First-principles data

formula  space group  case  theory  remark  result  experiment
antiferrodistortive SrTiO₃  -  Co_Ti defect, substitution level 1/8  r2SCAN meta-GGA  -  total magnetic moment per cell 5 Bohr magnetons; maximum local spin moment 3.266 Bohr magnetons  -
MoCr (110) surface  Pm3̄m  8.4 Å thick film  MACE-MPA-0 (machine-learned potential)  -  surface energy 2.70 J m⁻²  -
BaPdAg₂Ga₄ (101̄0) surface  R3̄m  5.1 Å thick film  HSE06 hybrid DFT  doubtful: it includes the strain energy of another functional's geometry  surface energy 0.70 J m⁻²  -
NaScPb₂O₆  R3  neutral Vac_O defect (site 1 of 2), 30-atom cell, chemical potentials of the pure elements  DFT (PBEsol)  -  ΔE_f 2.05 eV  -
Zr₈N₂O₃  C2/m  -  r2SCAN meta-GGA  -  DOS near E_F (about ±0.4 eV) 0.403 states/eV per atom  -
Mg3Zn4S5Se2  R3m  -  HSEsol  -  computed max. energy gap near E_F 2.861 eV; computed occupied-unoccupied gap 2.861 eV  -
Cd₂Zn₂S₃Se (112̄0) surface  R3m  6.0 Å thick film  r2SCAN+D4  -  surface energy 0.57 J m⁻²  -
Zr7TaC4N4  Pm  -  optPBE-vdW  -  DOS near E_F (about ±0.4 eV) 0.318 states/eV per atom  -
Cd2SePo  I-42d  -  HSE06 hybrid DFT  -  hole effective mass (harmonic mean over directions) 0.129 m₀  -
Pd5Se2  C2/c  (001) surface, 10.9 Å film  mBEEF  -  DOS near E_F (about ±0.2 eV) 0.411 states/eV per atom  -
SrCo₂Sb₂ (101) surface  I4/mmm  12.0 Å thick film  HSE06 hybrid DFT  doubtful  work function φ 4.94 eV  -
Al₅Si (101̄0) surface  P6̄2m  12.7 Å thick film  r2SCAN+rVV10  doubtful: it includes the strain energy of another functional's geometry  surface energy 1.22 J m⁻²  -
CdGa₂SnAs₄  I4̄2m  Pb_Sn defect, substitution level 1/5  DFT (PBEsol)  -  substitution energy 0.69 eV  -
MnP-type WP  Pnma  (110) surface, 8.4 Å film  BEEF-vdW  -  computed band gap 0.00 eV  bulk WP (Pnma): band gap = 0 eV (a metal, no gap)
NbW₂Mo₈  C2/m  neutral Cᵢ defect, 33-atom cell, chemical potentials of the pure elements  PET-MAD-S 1.6 (machine-learned potential)  -  ΔE_f 1.11 eV  -
MnP-type ZrTe (110) surface  -  8.3 Å thick film  DFT (PBEsol)  -  work function φ 3.87 eV  -
CaNi₄Sb₂ (101) surface  I4/mcm  13.5 Å thick film  DFT (PBEsol)  -  surface energy 1.34 J m⁻²  -
Y₆Ir₃Co₂NiZn₃  Imm2  -  DFT (PBEsol)  -  cell volume per atom 18.6 Å^3/atom  -
Ba₂IrO₆  Fm3̄m  -  HSE06 hybrid DFT  doubtful: it includes the strain energy of another functional's geometry  enthalpy of formation -1.39 eV atom⁻¹  -
Ti₂Pd₂AlSb (110) surface  I4̄2d  8.5 Å thick film  mBEEF  doubtful: it includes the strain energy of another functional's geometry  surface energy 1.70 J m⁻²  -
YAlSn2  P4/mmm  neutral H interstitial, 32-atom cell, from the pure elements  rVV10  doubtful: it includes the strain energy of another functional's geometry  ΔE_f 0.87 eV  -
TiO₂(B)  C2/m  -  DD-r2SCANH  -  computed max. energy gap near E_F 4.880 eV; computed occupied-unoccupied gap 4.880 eV  band gap = 3.15 eV (bronze, TiO2(B))
In₃Ga₅P₂As₆  C2  neutral Ga_In defect (next to 3 As and 1 P), calculated in a cell of 32 atoms  DFT (PBEsol)  -  computed occupied-unoccupied gap 0.027 eV  -
VNi2Ge  P21/m  -  DFT (PBEsol)  without LO-TO splitting  highest Γ-point phonon frequency 317 cm-1  -
Sr₂Al₃Sn  R3̄m  Ca_Sr defect, substitution level 1/8  DFT (PBEsol)  -  substitution energy -0.02 eV  -
TiNi₇  Fm3̄m  neutral Ti_Ni defect (next to 12 Ni), calculated in a cell of 32 atoms  DFT (PBEsol)  -  DOS near E_F (about ±0.4 eV) 1.239 states/eV per atom; spin polarization ratio near the Fermi energy -18.37 %; total magnetic moment per cell 4.517 Bohr magnetons; maximum local spin moment 0.402 Bohr magnetons  -
LaYBi2  R-3m  (11-20) surface, 6.8 Å film  DFT (PBEsol)  -  DOS near E_F (about ±0.2 eV) 0.545 states/eV per atom  -
SrMgIn₂Al  I4̄m2  Sn_Mg defect, substitution level 1/5  r2SCAN meta-GGA  -  DOS near E_F (about ±0.4 eV) 0.277 states/eV per atom  -
MnPd₆Ni  P4/mmm  Cu_Ni defect, substitution level 1/4  BLYP  -  DOS near E_F (about ±0.4 eV) 1.191 states/eV per atom; spin polarization ratio near the Fermi energy -20.54 %; maximum local spin moment 4.033 Bohr magnetons  -
LuHOSe (010) surface  P2₁/m  7.8 Å thick film  AM05  -  ionization potential 4.71 eV  -
YZrN2  P4/mmm  -  PET-OMat-S (machine-learned potential)  -  bulk modulus 191 GPa  -
HfZr₄Ag  P4/mmm  -  r2SCAN+rVV10  -  cell volume per atom 21.8 Å^3/atom  -